Li3As (lithium arsenide) (space group No. 194) (on the lattice of Li3P) was studied in PBEsol, where its bulk elastic modulus equals 50 GPa.
Measurements on WB4 (P63/mmc) find a density of 10.158 g/cm³. WB4 (tungsten tetraboride) (space group No. 71) was studied in r²SCAN, where its density equals 8.821 g cm⁻³, its average distance from each atom to its closest neighbor equals 1.872 Å, its unit-cell edge length a equals 2.976 Å, its lattice constant b equals 4.974 Å, its c-axis lattice parameter equals 5.776 Å and its average of the 12 shortest interatomic distances from the W site equals 2.283 Å.
Experiment gives unstrained SiC (3C (zinc blende), F-43m) a highest zone-centre phonon of 797.5 cm⁻¹ (292 K, FTIR reflectance). Within PBEsol, wurtzite silicon carbide (+2.4% uniaxial strain along [1-100], other dimensions held) (remark: without LO-TO splitting) is found to have a maximum zone-center phonon frequency (no LO-TO splitting) of 812 cm⁻¹.
Within PBEsol, lithium zirconium molybdenum oxide (Li2ZrMoO6) (space group No. 146) is found to have a heat of formation of -2.5 eV/atom.
Na3As (space group Fm-3m) (-0.5% uniaxial strain along [110]) was studied in PBEsol, where its calculated minimum direct energy gap equals 0.222 eV.
Within GFN1-xTB (tight binding), ordered Sn0.375Si0.625 (space group No. 35) (+1% uniaxial strain along [100]) is found to have a strain energy per atom of 0.839 meV/atom and a uniaxial stress σ (positive in tension) of 1.186 GPa.
Co1 O1 Te1 Zn1 (space group No. 156) was studied in CHGNet 0.3.0 (machine-learned potential), where its lowest Γ-point phonon frequency excluding acoustic modes (imaginary reported as negative) equals 39.44 cm⁻¹.
Within PET-OMat-S (machine-learned potential), Co4InZn intermetallic (space group No. 187) is found to have a heat of formation of 0.3 eV/atom.
ordered Cd0.5Zn0.5Cl2 (space group No. 12) (+4.5% shear strain between [010] and [001]) was studied in HSE06@PBE, where its calculated bandgap energy equals 5.0 eV.
When CuAlO2 (R-3m) is measured, the electronic permittivity is 3.6 (single crystal, along c, refractive index from interference fringes). Within PBEsol, 2H delafossite cuprous aluminate is found to have a lowest Γ-point phonon frequency excluding acoustic modes (imaginary reported as negative) of 72.57 cm⁻¹, an average electronic part of the relative permittivity of 5.652, an orientationally averaged refractive index in the long-wavelength limit of 2.377 and a double refraction (ne − no) of -0.348.
In the lab, Cs3Sb (DO3, Fm-3m) at ambient pressure shows a band gap of 1.6 eV. Within PBE, cubic cesium antimonide (at 1.5 GPa) is found to have a calculated bandgap energy of 0.9 eV.
Al1 B7 N8 (space group No. 42) (at 1 GPa) was studied in GFN1-xTB (tight binding), where its V/N equals 10 Å3/atom.
Within MACE-MPA-0 (machine-learned potential), Ag2TaNbO6 (space group R3) (-2% biaxial strain in the (0001) plane) is found to have a strain energy per atom of 7.819 meV/atom and an average in-plane stress (tensile positive) of -5.145 GPa.
Within PET-MAD-S 1.6 (machine-learned potential), lead palladium oxide (PbPd2O3) (space group No. 65) is found to have a V/N of 15 Å3/atom.
Within PBEsol, Al5 As3 B1 N3 (space group No. 8) (at 3 GPa) is found to have a density of 4.033 g cm⁻³, an average distance from each atom to its closest neighbor of 1.970 Å and an average of the 4 shortest interatomic distances from the As site of 2.500 Å.
Within LDA, magnesium gallium aluminum selenide (MgGaAlSe4) (space group No. 82) is found to have a heat of formation of -0.9 eV/atom.
Within PBEsol, Co3Fe intermetallic (space group No. 221) (on the lattice of Pt3Fe) is found to have a bulk elastic modulus of 33 GPa.
Al2 Se2 Te1 (space group No. 160) was studied in PBE+D3(BJ), where its density equals 4.961 g cm⁻³, its average distance from each atom to its closest neighbor equals 2.596 Å, its unit-cell edge length a equals 3.734 Å, its c-axis lattice parameter equals 28.24 Å and its average of the 6 shortest interatomic distances from the Al site equals 2.659 Å.
O8 Pb1 Si2 Sn1 (space group No. 44) (at 5 GPa) was studied in PBEsol, where its electron band mass equals 0.24 m_e.
Within MACE-MPA-0 (machine-learned potential), Heusler FeCo2Si (-1% biaxial strain in the (001) plane) is found to have a V/N of 11 Å3/atom.
Within PBE, IrCo3 intermetallic (space group No. 36) (-0.8% biaxial strain in the (001) plane) is found to have a V/N of 12 Å3/atom.
ordered ReSe0.25Te1.75 (space group No. 156) (on the lattice of W4SeTe7) was studied in PBEsol, where its magnetic moment equals 0.0 Bohr magnetons per atom.
GdHgCd intermetallic (space group No. 194) was studied in PBE, where its density equals 10.38 g cm⁻³, its average distance from each atom to its closest neighbor equals 3.038 Å, its unit-cell edge length a equals 4.978 Å, its c-axis lattice parameter equals 7.012 Å and its average of the 3 shortest interatomic distances from the Cd site equals 2.874 Å.
Measurements on Nb (Im-3m) find a shear modulus of 37 GPa, a Young's modulus of 104.9 GPa (bcc, polycrystal, 298 K), a C11 of 247 GPa (bcc), a C12 of 132 GPa (bcc), a C44 of 28.5 GPa (300 K) and a Poisson's ratio of 0.38 (bcc, 293 K). Within PET-OMAD-S (machine-learned potential), body-centered cubic niobium is found to have an isotropic shear modulus μ (Hill approximation) of 22.19 GPa, a VRH Young's modulus of 63.39 GPa, an elastic stiffness c11 of 196.3 GPa, an elastic stiffness c12 of 123.0 GPa, an elastic stiffness c44 of 15.66 GPa and a Voigt-Reuss-Hill Poisson ratio ν_VRH of 0.428.